Computed values

formula, space group, system, method, mean atomic volume [Å³/atom], measured
Ga₇YP₈, "P3m1, no. 156", -, r2SCAN, 21.7, -
SrTi₂SnS₆, "P4/mmm, no. 123", under an applied pressure of 6 GPa, MACE-MPA-0 (machine-learned potential), 20.0, -
Ru₃Co₅, "Pmm2, no. 25", under biaxial strain of -1.5% in the (010) plane, LDA, 10.8, -
B1 cadmium sulphide, -, -, PBEsol, 19.7, CdS (F-43m): volume 24.81 Å³/atom (diffraction)